orthorhombic Ba₄SbP in Cmcm, No. 63 / TM (remark: doubtful: it includes the strain energy of another functional's geometry) / formation energy from the elements -0.8 eV/atom
AgGaSiSe4 in I-4 / PET-OMAD-S (machine-learned potential) / G_Hill 17.51 GPa / Young's modulus (Voigt–Reuss–Hill average) 45.11 GPa / C11 52.12 GPa / C12 18.56 GPa / C13 32.20 GPa / C33 53.45 GPa
tetragonal RhPt₂Zn in I-4m2, No. 119 / DFT-r2SCAN / DOS within ~0.2 eV of E_F 1.202 states/eV per atom / average v_F 2.197 10⁵ m/s / intraband plasma frequency ω_p (isotropic average) 3.884 eV / bare in-plane plasma frequency ω_p,ab 4.161 eV / ω_p ∥ c 3.259 eV / ρ_0λ averaged over transport directions 9.391 10⁻¹⁶ Ω m²
Mg2Ge3 in Pnnm / PET-OMat-S (machine-learned potential) / G_Hill 7.32 GPa / Young's modulus (Voigt–Reuss–Hill average) 20.94 GPa / Poisson's ratio (Hill) 0.430 / longitudinal acoustic velocity (polycrystalline average) 3.779 km/s / S-wave velocity of the polycrystalline material 1.326 km/s / Debye temperature Θ_D from the average sound velocity 162.0 K
orthorhombic Na₂PdPtP₂S₈ in Fmmm, No. 69 / MACE-MPA-0 (machine-learned potential) / bulk modulus B_0 27 GPa
trigonal Cd₃SnS₂Te₂ in P3m1, No. 156, under 6 GPa / LC-ωPBE+SOC / average volume per atom 28 Å³/atom
trigonal W₂CrSe₄Te₂ in P3m1, No. 156 / PBEsol+DMFT (remark: not the ground state) / highest long-lived on-site d-electron moment in the paramagnetic (PM) phase 0.252 Bohr magnetons / largest instantaneous d-electron local moment 2.128 Bohr magnetons
hexagonal Zr₃RuPd₂Al₃ in P-62m, No. 189 / optB88-vdW / average volume per atom 18 Å³/atom
trigonal PSeCl in P3m1, No. 156 / r2SCAN+D3(BJ) (remark: without LO-TO splitting) / highest phonon wavenumber at q = 0 (without LO–TO splitting) 395 1/cm
monoclinic Hf₄PdIn in P2/m, No. 10 / WC / DOS within ~0.4 eV of E_F 0.787 states/eV per atom
cubic NaCaIrH₆ in F-43m, No. 216 / DFT-HSE06 / average volume per atom 10 Å³/atom
monoclinic Ba₃SrZn₂P₂Sb₂ in Pm, No. 6 / DFT-PBEsol / average volume per atom 32 Å³/atom
HfSnSe3Te in P3m1 / optB88-vdW / DOS within ~0.2 eV of E_F 0.116 states/eV per atom / G_Hill 17.53 GPa / Young's modulus (Voigt–Reuss–Hill average) 44.36 GPa / C11 93.94 GPa / C12 26.16 GPa / C13 12.72 GPa
rhombohedral Ti₂IrNi₃ in R-3m, No. 166 / DFT-r2SCAN / calculated density 9.824 g/cc / average nearest-neighbor distance 2.503 angstrom / a-axis lattice constant 4.680 angstrom / c-axis length 12.41 angstrom / average Ti-site bond length (16 nearest neighbors) 2.853 angstrom
monoclinic Mo₅W in C2/m, No. 12, lattice parameters set to Mn₅W values / DFT-PBEsol / DOS within ~0.2 eV of E_F 0.597 states/eV per atom
rhombohedral Ga₂Al₃N₃P₂ in R3m, No. 160, under 2.5 GPa / DFT-PBEsol / average volume per atom 14 Å³/atom
tetragonal Ba₃Sc₂Cu₂O₅S₂ in I4/mmm, No. 139, under uniaxial strain of -0.75% in the [001] direction / DFT-PBEsol / strain-induced change in total energy 0.211 meV/atom / uniaxial stress σ (positive in tension) -0.558 GPa
monoclinic InTaSe₄ in P2/c, No. 13, under uniaxial strain of -1% in the [100] direction / DFT-PBEsol / average volume per atom 24 Å³/atom
RbIF in I4/mmm / AM05 / calculated E_gap 1.4 eV
1T-VTe₂ / HSE12s / calculated E_gap 0.0 eV
orthorhombic Ca₂MgAsSb in Cmc2₁, No. 36, under 2 GPa / DFT-PBEsol (remark: doubtful) / static dielectric constant κ 16
TiAsH in F-43m / PBEsol+DMFT / highest long-lived on-site d-electron moment in the paramagnetic (PM) phase 0.172 Bohr magnetons / largest instantaneous d-electron local moment 1.553 Bohr magnetons / mass enhancement m*/m 1.199
trigonal CaInAlGe₂ in P3m1, No. 156 / DFT-PBEsol / c-axis resistivity–mean free path product 86.26 10⁻¹⁶ Ω m² / Poisson's ratio (Hill) 0.257 / longitudinal acoustic velocity (polycrystalline average) 4.521 km/s / S-wave velocity of the polycrystalline material 2.584 km/s / Debye temperature Θ_D from the average sound velocity 301.4 K
ZnN6 in P21/c, +2% biaxial strain in the (001) plane / r2SCAN+D3(BJ) / a-axis lattice constant 3.509 angstrom / length of lattice vector b 16.42 angstrom / c-axis length 7.193 angstrom / calculated density 2.584 g/cc / average nearest-neighbor distance 1.280 angstrom / shortest Zn–neighbor distance in the first coordination shell 1.989 angstrom [lab value: ZnN6 (P21/c): a = 3.459, b = 16.261 Å (experimental cell quoted from ICSD 430428, on the paper's own axes)]